First-principles data

Formula, Space group, Case, experimental value, Method, Result
KO3, "I4/mcm, #140", pH: 7, -, "a Pourbaix diagram (r2SCAN, with tabulated energies of ions and oxides)", "ΔG_pbx (pH 7, 1.23 V) 0.46 eV/atom; dissolved plus gaseous atom fraction on an O- and H-free basis (pH = 7, E = 1.23 V) 100 %; volume ratio of oxygen-containing solid products to the parent phase at pH 7 and 1.23 V 0.0"
Ta3Mo2Ru3B2, "Amm2, #38", -, -, r²SCAN, net magnetization 0.0 Bohr magnetons per atom
PdZrF6, R-3, -, -, r²SCAN, mean atomic volume 15 A^3/atom
Nb3Sb, "Pm-3n, #223", -, -, r²SCAN, bulk modulus B0 180 GPa
Mn2RuPd4Pt5, "Cmmm, #65", -, -, r²SCAN, crystal density 14.90 g/cm^3; ΔE vs. competing phases 46 meV atom⁻¹; cohesion energy 5.08 eV/atom; DOS at the Fermi level 0.66 per eV per atom
Sr2ZrGeO6, "I4/m, #87", -, -, r²SCAN, net magnetization 0.0 Bohr magnetons per atom
NaRhGeO4, "P-6, #174", -, -, "a learned potential, on a structure that the potential relaxed and DFT didn't", "V_MLIP (MLIP-relaxed geometry, not DFT-relaxed) 9.91 A^3/atom; MLIP formation energy (MLIP-relaxed structure, no DFT relaxation) -1.631 eV/atom; ML-potential decomposition energy (negative if stable, structure relaxed by the potential and not by DFT) 24 meV atom⁻¹"
GdIr4B4, "P42/n, #86", -, -, r²SCAN, net magnetization 0.0 Bohr magnetons per atom
LaRu3B2, P6/mmm, compare: mixture, -, GGA-PBEsol, electronic band gap from the PBE functional revised for solids (PBEsol) 0.00 eV
Mg3AsP, "P-3m1, #164", -, -, r²SCAN, mean atomic volume 20 A^3/atom
LaPt4Pb12, "Im-3, #204", -, -, LDA, crystal density 12.57 g/cm^3; DOS at the Fermi level 0.52 per eV per atom
Cs3OH(OH)2·2H2O, "Amm2, #38", -, -, r²SCAN, mean atomic volume 13 A^3/atom
CoB, "Cmcm, #63", -, CoB (Pnma): density 7.25 g/cm³ (291 K), GGA-PBE, crystal density 7.42 g/cm^3; ΔE vs. competing phases 22 meV atom⁻¹; cohesion energy 6.01 eV/atom; DOS at the Fermi level 0.35 per eV per atom
BaPaO3, "Pm-3m, #221", -, -, r²SCAN, maximum local magnetic moment 0.73 μ_B; net magnetization 0.00 T; energy of the lowest non-ferromagnetic order relative to the ferromagnetic state -4 meV per magnetic atom
CrPt6Ga, "Fm-3m, #225", -, -, GGA-PBE, maximum local magnetic moment 2.74 μ_B; net magnetization 0.25 T; absolute spin polarisation at the Fermi level 35 %; energy of the lowest non-ferromagnetic order relative to the ferromagnetic state 96 meV per magnetic atom
V2O3H(OH)2, C2/m, -, -, r²SCAN, calculated electronic band gap 0.0 eV
WTe2, "R3m, #160", -, -, r2SCAN+rVV10, net magnetization 0.0 Bohr magnetons per atom
YMnCo4, "Cmmm, #65", -, -, r²SCAN, ΔEf -0.1 eV/atom
K2Ga2Ti3O10, R3, -, -, r²SCAN, ΔEf -2.7 eV/atom
MnFe2SiO6, "P-1, #2", -, -, GGA-PBE, maximum local magnetic moment 3.61 μ_B; net magnetization 0.00 T; energy of the lowest non-ferromagnetic order relative to the ferromagnetic state -231 meV per magnetic atom
Rb2BiAs, "P212121, #19", -, -, r2SCAN+rVV10, net magnetization 0.0 Bohr magnetons per atom
Ge3Sb4O12, R3, -, -, GGA-PBE, ΔEf -1.4 eV/atom
Pb25O42, "Cm, #8", no spin, -, r2SCAN+rVV10, elastic shear modulus 16.9 GPa; elastic modulus (E) 41.3 GPa
rock-salt ScS, -, -, -, GGA-PBE, bulk modulus B0 100 GPa
LiFeS2, "I-42d, #122", -, -, r2SCAN linear response, spin-wave bandwidth (linear response) 186 meV; Weiss constant θ from linear-response Jij -1374 K; magnon velocity from linear response 72.5 km s⁻¹
Fe5O8, "R-3m, #166", transition: Curie, -, "r2SCAN linear response, mean field", mean-field Curie temperature from linear-response theory 1477 K
C-type AlP3O9, "Cc, #9", -, -, DD-r2SCANH, calculated electronic band gap 10.6 eV
TlTaF6, Fm-3m, -, -, r²SCAN, ΔEf -3.2 eV/atom
KNa2TlBr4, R-3m, -, -, r2SCAN+rVV10, mean atomic volume 30 A^3/atom
Mn2FeCl6, "P-31m, #162", -, -, r2SCAN+U, mean atomic volume 24 A^3/atom
HfZrO4, "I-4m2, #119", -, -, HSE06, calculated minimum direct band gap 5.94 eV
NaLiBe2As2, "P4/nmm, #129", "gap: HSE06, wavelength: 589, thickness: 500", -, "r2SCAN+rVV10 with independent particles and HSE06's gap, where absorption reaches 1 per μm", photon energy at which the absorption coefficient reaches 1 μm⁻¹ 2.66 eV